Computed values

## BaCuTeF (space group P4/nmm), on the r2SCAN structure
DFT-HSE06 results
calculated electronic band gap: 1.9 eV
experiment: band gap 2.3 eV (P4/nmm, 298 K, bulk)

## AlCa₂NbO₆ (space group No. 14)
HSE06+D3 results
calculated electronic band gap: 5.3 eV

## cubic I₆Rb₂Te
PBE0 results
calculated electronic band gap: 2.5 eV
experiment: I6Rb2Te (P4/mnc): optical gap 1.43 eV (optical)

## AsSeI (space group P21/c), on the r2SCAN+rVV10 structure
mTASK results
calculated electronic band gap: 2.2 eV

## spinel CdIn₂O₄, with r2SCAN cell and atomic positions
CAM-B3LYP results
calculated electronic band gap: 5.5 eV

## CuRbS₃Zr (space group No. 63), with r2SCAN cell and atomic positions
PBE0 results
calculated electronic band gap: 2.2 eV
experiment: band gap 1.44 eV (diffuse reflectance)

## Ba₂CuO₆Te (space group No. 12)
AM05 results
calculated electronic band gap: 0.6 eV

## Ba₂BiInS₅ (space group No. 36), after r2SCAN+rVV10 structural relaxation
evGW0 results
calculated electronic band gap: 2.7 eV
experiment: band gap 1.55 eV

## zinc blende InSb (space group No. 216), after r2SCAN+rVV10 structural relaxation
DD-r²SCANH results
remark: without spin–orbit coupling, which may invert its bands
calculated electronic band gap: 0.3 eV
experiment: band gap 0.17 eV (ZnS type, 298 K)

## H₃O₆RbSe₂ (space group No. 19)
HSE06+D3 results
calculated electronic band gap: 5.7 eV
experiment: optical gap 4.84 eV (single crystal, 293 K, optical absorption edge)

## KBO2 (space group R-3c)
DFT-HSE06 results
calculated electronic band gap: 5.8 eV

## cubic CsPbCl3 (space group Pm-3m), on the r2SCAN+rVV10 structure
B3LYP results
calculated electronic band gap: 3.1 eV

## EuMg₂Sb₂ (space group No. 164), after r2SCAN+rVV10 structural relaxation
PBE0 results
calculated electronic band gap: 1.6 eV

## Ir₂S₃ (space group No. 60)
B3LYP results
calculated electronic band gap: 2.1 eV

## scheelite-type O₄PbW (space group No. 88), with r2SCAN cell and atomic positions
G0W0@r²SCAN results
calculated electronic band gap: 5.2 eV
experiment: band gap 4.7 eV (thermoluminescence and photocurrent)

## elpasolite BiCl₆Cs₂Na, after r2SCAN+rVV10 structural relaxation
G0W0@HSE06 results
calculated electronic band gap: 6.3 eV
experiment: optical gap 3.42 eV (UV-vis absorption)

## K2PdSe10 (space group Pbam), on the r2SCAN+rVV10 structure
DD-RSH-CAM with r²SCAN's spin-orbit coupling results
calculated electronic band gap: 2.0 eV

## Ba₅Nb₄O₁₅ (space group No. 164)
PBE0 results
calculated electronic band gap: 5.0 eV
experiment: band gap 3.85 eV (layered perovskite)

## B₃Ca₅FO₉ (space group No. 8), with r2SCAN cell and atomic positions
G0W0@PBE results
calculated electronic band gap: 7.0 eV

## dimorphite (As₄S₃)
PBE0 results
remark: it relaxed far from the starting structure
calculated electronic band gap: 4.0 eV

## rock salt BaSe, after r2SCAN+rVV10 structural relaxation
evGW0 results
calculated electronic band gap: 3.8 eV
experiment: band gap 3.58 eV

## orthorhombic I, after r2SCAN+rVV10 structural relaxation
HISS results
calculated electronic band gap: 2.0 eV
experiment: band gap 1.3 eV

## orthorhombic EuF₃
HSEsol results
calculated electronic band gap: 5.1 eV

## Cs2Hg6S7 (space group P42nm), on the r2SCAN+rVV10 structure
DD-RSH-CAM with spin-orbit coupling results
calculated electronic band gap: 1.9 eV
experiment: band gap 1.63 eV (single crystal, direct, undoped)